1. HfPt2S3Se3 (Cm), nanosheet, number of layers: 3: HSE03 calculated direct gap Eg,dir 1.125 eV
2. SrTe (P63/mmc): PBEsol+D3(BJ) calculated direct gap Eg,dir 1.873 eV; vs experiment: SrTe (Fm-3m): smallest direct gap 3.6 eV (optical spectroscopy)
3. Pb2CdSe3 (P-3m1), (10-10) surface, 10.9 Å film: HSE calculated direct gap Eg,dir 1.553 eV
4. LaInO3 (11-20) (P63/mmc), 7.6 Å thick film: r²SCAN calculated direct gap Eg,dir 2.708 eV
5. InGa2As2Sb (100) (Imm2), 8.4 Å thick film: HSE03 calculated direct gap Eg,dir 1.476 eV
6. InSbSSe2 (P3m1), nanosheet, number of layers: 2: HSEsol calculated direct gap Eg,dir 1.043 eV, orientationally averaged effective hole mass (harmonic average) 0.423 m₀
7. In5GaP6 (100) (C2), 18.5 Å thick film: HISS calculated direct gap Eg,dir 2.115 eV
8. SrH2PbO2Br2 (010) (Cm), 4.0 Å thick film: sX-LDA calculated direct gap Eg,dir 3.947 eV
9. ordered Mg0.5Hg0.5S (010) (Pmc21), 14.0 Å thick film: v2-sregTM calculated direct gap Eg,dir 1.693 eV
10. BaCuBiTe3 (010) (P21/m), 13.2 Å thick film: HLE16 calculated direct gap Eg,dir 1.342 eV
11. NaAlSe2 (I4/mcm), (100) surface, 3.8 Å film: GW (G0W0@r2SCAN) calculated direct gap Eg,dir 5.650 eV
12. BeCu2Br4 (100) (I-42m), 11.2 Å thick film: sX-LDA calculated direct gap Eg,dir 4.308 eV
13. Cu2SiS3 (110) (Cmc21), 10.9 Å thick film: HSE calculated direct gap Eg,dir 2.853 eV; vs experiment: bulk Cu2SiS3 (Cc): band gap 2.56 eV (powder)
14. PoSbBr (P3m1), nanosheet, number of layers: 2: HSE06+D3(BJ) calculated direct gap Eg,dir 0.727 eV
15. Bi4S3Se3 (Pmc21), (110) surface, 7.8 Å film: HSEsol calculated direct gap Eg,dir 1.704 eV
16. LaBiO4 (001) (C2/c), 6.2 Å thick film: HSE12 calculated direct gap Eg,dir 2.958 eV